{"compound": "monoclinic Mg3Zn5S4Se4", "space_group": "Pm, No. 6", "system": "+0.75% uniaxial deformation along [010]", "method": "PBE+D3", "theoretical smallest direct gap [eV]": 1.896}
{"compound": "monoclinic cadmium mercury zinc telluride Cd2HgZnTe4", "space_group": "Cm, No. 8", "method": "DFT-PBEsol", "lattice constant a [Å]": 28.96, "lattice constant b [Å]": 4.291, "lattice constant c [Å]": 7.881, "density [g/cm³]": 6.791, "mean distance to the nearest neighbour [Å]": 2.713, "β of the conventional cell [°]": 90.05}
{"compound": "cubic scandium barium bismuth oxide ScBa2BiO6", "space_group": "Fm-3m, No. 225", "system": "ordering with P4/mmm symmetry, 100% of pairs unlike", "method": "HSEsol", "remark": "doubtful: it includes the strain energy of another functional's geometry", "energy relative to the P4/mmm order with 33% unlike pairs [meV/atom]": -63.94}
{"compound": "Na4Cr5O12", "space_group": "P-3", "method": "PBE+U", "lattice constant a [Å]": 5.300, "lattice constant c [Å]": 9.430}
{"compound": "orthorhombic barium strontium zirconium oxide BaSrZr2O6", "space_group": "Pmm2, No. 25", "method": "MACE-MPA-0 (machine-learned potential)", "shear modulus (Hill average) [GPa]": 73.69, "Young's modulus (Hill average) [GPa]": 188.6, "Poisson's ratio (Hill average)": 0.280, "longitudinal speed of sound in a polycrystal [km/s]": 6.604, "transverse speed of sound in a polycrystal [km/s]": 3.653, "elastic Debye temperature [K]": 489.8}
{"compound": "B2 AuCd", "system": "biaxial ε∥ = +0.5%, (110) plane", "method": "DFT-r2SCAN", "volume [Å³/atom]": 19.0, "expt.": "unstrained AuCd (Pm-3m): volume 18.30 Å³/atom (diffraction)"}
{"compound": "CdCl2-type MgCl2", "method": "DFT (LDA)", "theoretical band gap [eV]": 5.12, "expt.": "band gap 9.2 eV"}
{"compound": "tetragonal As2Sr2CaCu2O8", "space_group": "I4/mmm, No. 139", "method": "PBE+D3(BJ)", "density [g/cm³]": 5.123, "mean distance to the nearest neighbour [Å]": 2.051, "lattice constant a [Å]": 3.714, "lattice constant c [Å]": 29.15, "mean distance from the As site to its first shell of neighbours [Å]": 1.730}
{"compound": "SrMnS3", "space_group": "P63mc", "method": "DFT-PBE", "volume [Å³/atom]": 20.9}
{"compound": "orthorhombic Ge2N2O", "space_group": "Cmc2_1, No. 36", "system": "-1% uniaxial deformation along [001]", "method": "LDA+SOC", "hole mass (harmonic mean over directions) [m_e]": 1.724}
{"compound": "rhombohedral ordered Sn0.3Ge0.1Si0.6", "space_group": "R3m, No. 160", "method": "DFT-PBEsol", "theoretical band gap [eV]": 0.00}
{"compound": "2H-CuInO2", "space_group": "P6_3/mmc, No. 194", "system": "biaxial ε∥ = +0.8%, (11-20) plane", "method": "DFT-PBEsol", "volume [Å³/atom]": 13.8, "expt.": "unstrained CuInO2 (R-3m): volume 13.60 Å³/atom (diffraction)"}
{"compound": "monoclinic tantalum titanium oxide TaTiO4", "space_group": "P2_1/c, No. 14", "method": "MACE-MPA-0 (machine-learned potential)", "lowest optical phonon at the zone centre (negative if imaginary) [cm⁻¹]": -114.8}
{"compound": "tetragonal ordered MgS0.5Se0.5", "space_group": "P4/mmm, No. 123", "system": "-0.75% uniaxial deformation along [110]", "method": "DFT-PBEsol", "remark": "without LO-TO splitting", "highest zone-center phonon frequency [cm-1]": 262}
{"compound": "tetragonal Ni-Ag-Cu compound NiAg2Cu4", "space_group": "I4mm, No. 107", "system": "biaxial ε∥ = -4.5%, (001) plane", "method": "DFT-PBEsol", "remark": "doubtful", "strain normal to the (001) plane [%]": 8.581}
{"compound": "hexagonal strontium rhenium hydride Sr3ReH7", "space_group": "P6_3/mmc, No. 194", "method": "DFT-PBEsol", "lattice constant a [Å]": 5.436, "lattice constant c [Å]": 12.90, "density [g/cm³]": 4.588, "mean distance to the nearest neighbour [Å]": 2.034}
{"compound": "CuPt-ordered InP0.5As0.5", "system": "under uniaxial strain of +1% in the [0001] direction, other dimensions fixed", "method": "GFN1-xTB (tight binding)", "energy relative to the unstrained cell [meV/atom]": 0.821, "uniaxial stress, positive in tension [GPa]": 0.951}
{"compound": "monoclinic sodium copper fluoride Na2CuF4", "space_group": "P2_1/c, No. 14", "system": "biaxial ε∥ = -0.75%, (100) plane", "method": "DFT-PBEsol", "lattice constant a [Å]": 3.322, "lattice constant b [Å]": 9.147, "lattice constant c [Å]": 5.588, "density [g/cm³]": 3.632, "mean distance to the nearest neighbour [Å]": 2.015, "shortest distance from F to its first shell of neighbours [Å]": 1.898, "expt.": "Na2CuF4 (P21/c): a = 3.267 Å (single crystal, single-crystal X-ray diffraction, on the paper's own axes)"}
{"compound": "trigonal CrMnPSb", "space_group": "P3m1, No. 156", "method": "PET-OMat-S (machine-learned potential)", "lowest optical phonon at the zone centre (negative if imaginary) [cm⁻¹]": 153.6}
{"compound": "orthorhombic Ni-Cu compound NiCu7", "space_group": "Cmmm, No. 65", "system": "under 16 GPa pressure", "method": "revPBE", "density of states within about 0.2 eV of the Fermi level [states/eV per atom]": 0.362}
{"compound": "tetragonal Sr3Ru2O7", "system": "biaxial ε∥ = -2.25%, (100) plane", "method": "DFT (LDA)", "density of states within about 0.4 eV of the Fermi level [states/eV per atom]": 0.628, "spin polarisation near the Fermi level [%]": -4.78, "largest spin moment on one atom [μB]": 0.723}
{"compound": "MgCdZn2O4", "space_group": "P3m1", "system": "+2% uniaxial strain along [11-20], other dimensions held", "method": "DFT-PBE", "mean distance to the nearest neighbour [Å]": 2.027, "shortest distance from Zn to its first shell of neighbours [Å]": 1.998, "longest distance from Zn to its first shell of neighbours [Å]": 2.052}
{"compound": "InGaAlP3", "space_group": "Cm", "method": "RPBE+D3", "theoretical band gap [eV]": 1.65}
{"compound": "Nb2O5", "space_group": "Pmm2", "system": "-0.8% biaxial strain in the (010) plane", "method": "DFT-PBEsol", "lattice constant a [Å]": 3.777, "lattice constant b [Å]": 7.352, "lattice constant c [Å]": 6.135, "density [g/cm³]": 5.182, "mean distance to the nearest neighbour [Å]": 1.911, "shortest distance from O to its first shell of neighbours [Å]": 1.878, "expt.": "unstrained Nb2O5 (phase not stated): density 4.5 g/cm³"}